Computed values

Q: What does GFN1-xTB (tight binding) give for tetragonal AlB₃N₄ [P4̄m2] (at 6 GPa)?
A: The mean atomic volume is 7.0 A^3/atom.

Q: What does LDA give for Mg5S4Te [I-4m2] (+2% biaxial strain in the (001) plane)?
A: The mean atomic volume is 24.4 A^3/atom.

Task: estimate the PET-OMAD-S (machine-learned potential) result for TaNb5In2 [I4/mmm].
Answer: mean atomic volume 18.4 A^3/atom

Q: What does PET-OMAD-S (machine-learned potential) give for Sr3BeN2O [P4/mmm]?
A: The mean atomic volume is 16.8 A^3/atom.

Q: What does PBEsol give for orthorhombic MoW₂ [Fmmm]?
A: The mean atomic volume is 15.6 A^3/atom.

Q: What does PBEsol+D3 give for tetragonal MgO₂Zn [P4/mmm] (at 15 GPa)?
A: The mean atomic volume is 8.7 A^3/atom.

Task: estimate the BEEF-vdW result for Pd2SiGe2 [Cm].
Answer: mean atomic volume 18.5 A^3/atom

Task: estimate the PBEsol result for MgCd2O3 [P-3m1].
Answer: mean atomic volume 11.8 A^3/atom

Q: What does r2SCAN give for InScO3 [R3c]?
A: The mean atomic volume is 12.2 A^3/atom.

Q: What does PBEsol give for Ag3AuSe2 [R32] (-2% uniaxial strain along [11-20])?
A: The mean atomic volume is 21.2 A^3/atom.
When unstrained Ag3AuSe2 (I4132) is measured, the volume is 20.52 Å³/atom (diffraction).

Q: What does HSE06 give for tetragonal Ta₂WZn [P4/mmm]?
A: The mean atomic volume is 16.5 A^3/atom.

Task: estimate the r2SCAN result for tetragonal AgZn₂Zr₃ [P4/mmm] (+1.6% biaxial strain in the (001) plane).
Answer: mean atomic volume 19.1 A^3/atom

Task: estimate the r2SCANh result for rhombohedral Al₃As₅B₂ [R3m] (+2.4% biaxial strain in the (10-10) plane).
Answer: mean atomic volume 19.7 A^3/atom

Q: What does r2SCAN give for monoclinic Pb₄SSe₂Te [Pm] (remark: doubtful: it relaxed to a cell whose proportions differ from the given one's by over 8%)?
A: The mean atomic volume is 36.5 A^3/atom.

Task: estimate the r2SCAN50 result for rhombohedral AuCrS₂ [R3̄m] (-1% biaxial strain in the (10-10) plane).
Answer: mean atomic volume 19.1 A^3/atom
Experimentally, unstrained AuCrS2 (R3m) has a volume of 18.78 Å³/atom (diffraction).

Q: What does r2SCAN give for chalcopyrite ZnGeP2 [I-42d] (-1% biaxial strain in the (001) plane)?
A: The mean atomic volume is 19.7 A^3/atom.
When unstrained ZnGeP2 (I-42d) is measured, the volume is 20.05 Å³/atom (diffraction).

Task: estimate the revTPSS result for cubic Hf₃MnO [Pm3̄m].
Answer: mean atomic volume 16.4 A^3/atom

Q: What does r2SCAN give for monoclinic Al₂CaO₄ [P2₁/m] (+0.8% biaxial strain in the (001) plane)?
A: The mean atomic volume is 10.5 A^3/atom.
When unstrained Al2CaO4 (P21/c) is measured, the volume is 12.76 Å³/atom (diffraction).

Task: estimate the HSE06 result for K2Na2HgAs2 [R-3m].
Answer: mean atomic volume 34.0 A^3/atom

Task: estimate the r2SCAN result for monoclinic Ag₃NiPd [P2/m] (at 4 GPa) (remark: doubtful).
Answer: mean atomic volume 15.0 A^3/atom

Q: What does r2SCAN give for super-Cmcm InSb?
A: The mean atomic volume is 28.7 A^3/atom.
Measurements on InSb (F-43m) find a volume of 34.12 Å³/atom (diffraction).

Task: estimate the PBEsol result for rhombohedral AlAs₃Ga₄N₂ [R3m].
Answer: mean atomic volume 17.6 A^3/atom

Q: What does PBEsol+U give for trigonal F₆LiOs [P312]?
A: The mean atomic volume is 12.2 A^3/atom.

Q: What does HSE06 give for trigonal O₉Sn₂Sr₃Ti [P3̄m1]?
A: The mean atomic volume is 12.8 A^3/atom.